Simulation summary

With PET-OMAD-S (machine-learned potential), we obtain for NaLi3Cr2O8 (space group C2/m) a V/N of 11.5 Å³ per atom.

Calculations on HfTaO4 (space group P4/mmm) with SevenNet-l3i5 (machine-learned potential) yield a V/N of 10.8 Å³ per atom.

With PBE, we obtain for YNi2B2C (yttrium nickel borocarbide) (space group I4/mmm) a V/N of 10.9 Å³ per atom.

With PBEsol, we obtain for WN (tungsten mononitride) (space group P6_3mc) a V/N of 11.6 Å³ per atom. In the lab, WN (P-6m2) shows a volume of 10.23 Å³/atom (diffraction).